Within DFT-PBE, Hf₄AlC₃ in P6₃/mmc is found to have a volume of 14.7 Å³/atom.
CrVSe4 in Imma (at 1 GPa) was studied in DFT-PBE, where its volume equals 20.5 Å³/atom.
Within DFT-PBE, Zn₃CTe in P3m1 is found to have a volume of 17.2 Å³/atom.
Within DFT-PBEsol, AuGaO₂ in P6₃/mmc is found to have a volume of 12.0 Å³/atom.
Within r2SCAN+D3(BJ), PbGeP2 in P3m1 (-2.4% biaxial strain in the (0001) plane) is found to have a volume of 26.1 Å³/atom.
Ti3VB4 in Pm was studied in vdW-DF2, where its volume equals 10.7 Å³/atom.
MgFeF4 in Cmmm was studied in PET-OMat-S (machine-learned potential), where its volume equals 12.1 Å³/atom.
In₇AlP₂As₆ in Pm was studied in PBE+D3, where its volume equals 27.3 Å³/atom.
Measurements on YAlO3 (P63/mmc) find a volume of 12.34 Å³/atom (diffraction). YAlO₃ in R3̄c was studied in DFT (LDA), where its volume equals 9.8 Å³/atom.
Zn2SSe in P-4m2 (-1.2% uniaxial strain along [001]) was studied in DFT-PBE, where its volume equals 21.8 Å³/atom.
Pt₃NiAl₄ in R3 was studied in vdW-DF2, where its volume equals 15.5 Å³/atom.
HfSiC₂ in P3m1 (P3m1 order with 25% unlike pairs) was studied in MACE-MPA-0 (machine-learned potential), where its volume equals 13.3 Å³/atom.
TaWC₂ in P4/mmm (-1.2% biaxial strain in the (001) plane) was studied in DFT-PBE, where its volume equals 10.5 Å³/atom.
Within DFT-PBE, TiAl in P6̄m2 (+0.8% biaxial strain in the (11-20) plane) is found to have a volume of 16.8 Å³/atom.
Within DFT-PBE, Ag₂CuSn in Pmm2 (+1% uniaxial strain along [010]) is found to have a volume of 18.2 Å³/atom.
In₂GaAlN₄ in Cm (+1.5% uniaxial strain along [100]) was studied in DFT-PBE, where its volume equals 13.6 Å³/atom.